Calculations on HfTi₃O₈ (No. 71) (+1.5% uniaxial strain along [010], other dimensions held) with GFN1-xTB (tight binding) (remark: doubtful) yield an average electron effective mass of 2.02 m0.
Calculations on PtNiCu₆ (No. 123) (+4.5% biaxial strain in the (001) plane, other dimensions held) with PW91+SOC yield a computed band gap of 0.00 eV.
Calculations on La₂SSe₂ (No. 187) (+1.2% biaxial strain in the (10-10) plane) with GW (G0W0 from PBE) yield a computed band gap of 2.00 eV.
With DFT-PBEsol, we obtain for SiGe (R3m) (-0.5% biaxial strain in the (0001) plane) a (0001) out-of-plane strain of 0.213 %.
Calculations on HfWO₄ (No. 14) (+1% uniaxial strain along [010]) with DFT (LDA) yield a computed band gap of 0.00 eV.
With HSE06@PBE, we obtain for Sn₃Si₃N₈ (No. 6) a computed minimum vertical band gap of 2.857 eV.
With MACE-MPA-0 (machine-learned potential), we obtain for Sr₂HfSnO₆ (No. 87) (-1% biaxial strain in the (001) plane) a total energy per atom referenced to zero strain of 2.430 meV/atom and a ⟨σ∥⟩ (tension positive) of -2.859 GPa.
With DFT-r2SCAN, we obtain for Ag₂CuAl₉ (No. 123) (+1.6% biaxial strain in the (001) plane) a (001) out-of-plane strain of -1.396 %.
Calculations on Li₈SnO₆ (octalithium stannate) (No. 148) with DFT-PBEsol yield a computed band gap of 4.04 eV.
Experiment gives NbP (I41md) a C44 of 109 GPa (tetragonal non-centrosymmetric, single crystal, 77 K, ultrasound pulse-echo). Calculations on NbP (niobium phosphide) (No. 109) with DFT-PBEsol yield a single-crystal elastic constant C44 of 111.6 GPa, a Poisson's ratio (Voigt–Reuss–Hill average) of 0.261, a speed of sound (longitudinal, polycrystalline) of 7.344 km s⁻¹, a polycrystalline shear wave velocity of 4.174 km s⁻¹ and a θD from elastic constants of 553.6 K.
Calculations on ZrSiC₂ (No. 156) with rSCAN (remark: doubtful: it includes the strain energy of another functional's geometry) yield a ΔHf of -0.16 eV/atom.
Calculations on InAlMgO₄ (No. 160) with SCAN yield an average electron effective mass of 0.32 m0.
Experimentally, unstrained TiNiSi (Pnma) has a volume of 13.19 Å³/atom (diffraction). With CHGNet 0.3.0 (machine-learned potential), we obtain for orthorhombic TiNiSi (Pnma) (+3% biaxial strain in the (001) plane) a mean atomic volume of 13.5 A^3/atom.
Calculations on Sc₂Si₂O₇ (scandium disilicate) (No. 11) with MACE-MPA-0+D3(BJ) (machine-learned potential) yield a ΔHf of -3.34 eV/atom.
With mBJ, we obtain for CsGaSeTe (No. 69) a computed minimum vertical band gap of 2.559 eV.
Measurements on TaNO (C2/m) find a = 12.931, b = 3.874, c = 6.698 Å (powder X-ray diffraction, on the paper's own axes). With DFT-PBEsol, we obtain for TaNO (C2/m) (+1.6% uniaxial strain along [001]) an a-axis lattice constant of 13.03 angstrom, a b lattice parameter of 3.856 angstrom, a c-axis lattice parameter of 6.806 angstrom, a crystal density of 8.648 g/cm3, an avg. NN distance rNN of 1.950 angstrom and a minimum first-shell distance around N of 1.915 angstrom.
Calculations on LaGdB₁₂ (No. 225) (+1% uniaxial strain along [110]) with DFT-PBEsol yield a mean atomic volume of 10.0 A^3/atom.
Calculations on CdZnSe₂ (No. 160) with DFT-PBEsol yield a mean atomic volume of 25.1 A^3/atom.
Calculations on K2SrH2Br2 (P4/mmm) (at 4 GPa) with r²SCAN+D3(BJ) yield a ΔV/V0 of -18.35 %.
Calculations on SnReS₂Se₂ (No. 156) with r²SCAN+D3(BJ) yield a crystal density of 6.766 g/cm3, an avg. NN distance rNN of 2.538 angstrom, an a-axis lattice constant of 3.496 angstrom, a c-axis lattice parameter of 12.22 angstrom and a mean Sn-site bond distance (CN = 6) of 2.626 angstrom.
With DFT-PBE, we obtain for Y₄ZrCo₂₅ (No. 65) a highest spin moment of any atom of 1.550 Bohr magnetons.
With DFT-r2SCAN, we obtain for Pb₃Zn₂S₃Se₂ (No. 8) a mean Pb-site bond distance (CN = 4) of 2.967 angstrom.
Calculations on LiIn₂Ge₂ (No. 141) with PET-OMAD-S (machine-learned potential) (remark: without LO-TO splitting) yield a highest Γ-point phonon frequency of 307 cm-1.
With SevenNet-l3i5 (machine-learned potential), we obtain for TlPbBr₃ (No. 221) (remark: without LO-TO splitting) a highest Γ-point phonon frequency of 92 cm-1.
Calculations on InScZnO₄ (No. 160) (-2% uniaxial strain along [11-20]) with DFT (LDA) yield an a-axis lattice constant of 3.383 angstrom, a c-axis lattice parameter of 26.20 angstrom, a crystal density of 5.637 g/cm3, an avg. NN distance rNN of 2.003 angstrom, a minimum first-shell distance around Sc of 1.936 angstrom and a maximum first-shell Sc–neighbour separation r_max of 2.116 angstrom.
Experimentally, AlRu (Pm-3m) has a volume of 13.39 Å³/atom (diffraction). Calculations on B2 AlRu (No. 221) with RPBE yield a mean atomic volume of 13.8 A^3/atom.
Calculations on Fe6CoPt5 (P4/mmm) with DFT-PBEsol yield a density of states N(E) averaged over approximately EF ± 0.4 eV of 0.816 states/eV per atom, a spin polarization near the Fermi level of -40.72 % and a highest spin moment of any atom of 2.867 Bohr magnetons.
Calculations on Ca₂TiNbO₆ (No. 123) with DFT-PBEsol yield a ΔHf of -3.06 eV/atom.
With PBE+SOC, we obtain for a 2D form of MoS₂ (molybdenum disulfide) (+2% uniaxial strain along a shortest lattice vector, other dimensions held) an ionisation energy of 5.87 eV.
Calculations on MgSn₅O₆ (No. 99) with HSE06@PBE yield a computed band gap of 0.95 eV.
Experimentally, unstrained H2CdO2 (Cm) has a volume of 9.85 Å³/atom (diffraction). With PBE+D3(BJ), we obtain for hexagonal H₂CdO₂ (+1% biaxial strain in the (0001) plane) a mean atomic volume of 10.1 A^3/atom.
With r²SCAN+D3(BJ)-ATM, we obtain for SnHfO4 (F-43m) a computed minimum vertical band gap of 4.461 eV.